We ran r2SCAN on Cr₂WN₃ (space group P6₃/mmc, #194) and found that its atomic volume is 9.4 Å^3/atom.
When Co₂RhSi (space group Pnma, #62) is calculated with r2SCAN, the atomic volume is 11.8 Å^3/atom.
We ran r2SCAN on YFe₂GeC (space group Cmcm, #63) and found that its atomic volume is 14.2 Å^3/atom.
We ran r2SCAN on Zn₄O₂NF (space group Cmcm, #63) and found that its atomic volume is 13.1 Å^3/atom.
When Ho2CrO2S4 (space group P-1) is calculated with r2SCAN+rVV10, the atomic volume is 18.1 Å^3/atom.
When Pb₂TiReO₆ (space group C2/m, #12) is calculated with HSE06, the atomic volume is 12.4 Å^3/atom.
When VMoO₅ (vanadyl molybdate) (space group P4/n, #85) is calculated with r2SCAN+U, the atomic volume is 13.4 Å^3/atom. As measured, VMoO5 (P4/n) has a volume of 13.30 Å³/atom (diffraction).
When Ti₄MnN₂ (space group Cmcm, #63) is calculated with r2SCAN, the atomic volume is 12.0 Å^3/atom.
We ran r2SCAN+rVV10 on AuCrSnTe₅ (space group Cm, #8) and found that its atomic volume is 30.7 Å^3/atom.
We ran r2SCAN on ScHfSi (space group I4/mmm, #139) and found that its atomic volume is 18.9 Å^3/atom.
We ran r2SCAN on Li₂Mn₂GeO₅ (space group P2₁, #4) and found that its atomic volume is 11.5 Å^3/atom.
We ran r2SCAN+rVV10 on GeSi₂Te₅ (space group Pc, #7) and found that its atomic volume is 31.8 Å^3/atom.
We ran r2SCAN on HfSn₃ (space group Pm-3m, #221) and found that its atomic volume is 23.8 Å^3/atom.
We ran r2SCAN on Zr₇B₃ (space group R-3m, #166) and found that its atomic volume is 17.6 Å^3/atom.
When Er₂MoO₅ (space group P4₂/m, #84) is calculated with r2SCAN, the atomic volume is 12.9 Å^3/atom.
We ran PBEsol on CoRhAs (space group Pnma, #62) and found that its atomic volume is 12.8 Å^3/atom. In the lab, it shows a volume of 12.99 Å³/atom (diffraction).
We ran r2SCAN on CdGa₄O₄ (space group P2₁/c, #14) and found that its atomic volume is 16.1 Å^3/atom.
We ran r2SCAN+U on AlMo₃O₆ (space group R-3, #148) and found that its atomic volume is 11.1 Å^3/atom.
We ran r2SCAN+rVV10 on Ga₂Sn₂O₅ (space group P2/c, #13) and found that its atomic volume is 14.2 Å^3/atom.
When Sn3Te2S10 (space group C2/m) is calculated with r2SCAN+rVV10, the atomic volume is 23.8 Å^3/atom.
When Y₂ZnGeO₆ (space group Pna2₁, #33) is calculated with r2SCAN, the atomic volume is 12.8 Å^3/atom.
When FeGaB (space group Cmcm, #63) is calculated with r2SCAN, the atomic volume is 11.3 Å^3/atom.
When RuSiO₄ (space group Pmma, #51) is calculated with r2SCAN, the atomic volume is 11.3 Å^3/atom.
We ran r2SCAN on Cr₂CoGa (space group P4mm, #99) and found that its atomic volume is 12.5 Å^3/atom.
We ran r2SCAN+rVV10 on TeO₂ (tellurium dioxide) (space group Pnma, #62) and found that its atomic volume is 14.2 Å^3/atom. In experiments on TeO2 (P41212), the volume is 14.66 Å³/atom (diffraction).
When Mn₂RhGe (space group I-4m2, #119) is calculated with r2SCAN, the atomic volume is 13.9 Å^3/atom.
We ran r2SCAN+U on Rb₁₃Fe₁₇O₃₂ (space group I-4, #82) and found that its atomic volume is 16.8 Å^3/atom.
We ran r2SCAN on GeRuSiO₆ (space group P4₂nm, #102) and found that its atomic volume is 9.2 Å^3/atom.
When Mg₄InPSe₄ (space group I4/mmm, #139) is calculated with r2SCAN+rVV10, the atomic volume is 24.1 Å^3/atom.
When KCuVF7 (space group C2/c) is calculated with r2SCAN+U, the atomic volume is 14.3 Å^3/atom.
When La7Ga3 (space group P63mc) is calculated with r2SCAN, the atomic volume is 32.8 Å^3/atom.
We ran r2SCAN+U on NaCuNi₃O₈ (space group R-3m, #166) (non-spin-polarized) and found that its atomic volume is 12.0 Å^3/atom.